Computed values

Compound; Space group; Theory; Result; experimental value
F1 O2 Pa1; P3m1; r2SCAN; "nearest neighbours (Pa–O) 2.07 Å; nearest neighbours (Pa–F) 2.38 Å"; -
Al4 Au4 La3; Immm; r2SCAN; "permittivity at 633 nm (ε1) -2.8; permittivity at 633 nm (ε2) 12"; -
Ba12 Fe1 S20 Si3; Pm; r2SCAN+rVV10; largest spin moment within a sphere 3.29 μB; -
Ac1 Ce1 Rb2 Te4; P2/m; r2SCAN+rVV10; electron mass (along b) 12 m_e; -
Al2 In3 Y3; Cmcm; r2SCAN; "plasma frequency 2.64 eV; rms Fermi velocity 3.09 ×10⁵ m/s; resistivity times mean free path 23.5 ×10⁻¹⁶ Ω m²; lowest plasma frequency 2.39 eV; highest plasma frequency 2.97 eV; resistivity times mean free path along best axis 18.3 ×10⁻¹⁶ Ω m²"; -
Al1 In2 Y2; C2/m; r2SCAN; "unscreened plasma energy of free electrons 2.94 eV; least unscreened plasma energy over polarisations 2.54 eV; lowest plasmon 12.71 eV; sunlight absorbed by an opaque piece 46 %; daylight through a 10 nm film 26 %; width of hyperbolic range 0.00 eV"; -
corundum-type dicobalt trioxide; -; r2SCAN+U; "hole mass (in the ab plane) 5.5 m_e; hole mass (along c) 2.6 m_e"; -
As2 Pd5 Sr2; P4/mmm; r2SCAN; density 7.90 g/cm³; -
Br1 H6 N2 Tl1; C2/c; r2SCAN+rVV10 shifted to the HSE06 gap; "refractive index at long wavelengths 1.83; electronic permittivity 3.37; refractive index at 589 nm 1.89; birefringence at long wavelengths 0.063; birefringence at 589 nm 0.078; Abbe number 20"; -
C2H5Cd2N5O8S2; P-1; r2SCAN+rVV10 shifted to the HSE06 gap; "refractive index at 589 nm (at 22° from a) 1.63; refractive index at 589 nm (nearly perpendicular to the ab plane) 1.77; refractive index at 589 nm (at 8° from b) 1.78"; -
Li1 O5 Pb1 Pu1; C2/c; r2SCAN; "hole mass (at 7° from [10−1]) 1.6 m_e; hole mass (along b) 4.7 m_e; hole mass (along [101]) 8.1 m_e"; -
Mn5 O8; C2/m; r2SCAN+U; volume 10.5 Å³/atom; volume 10.42 Å³/atom (diffraction)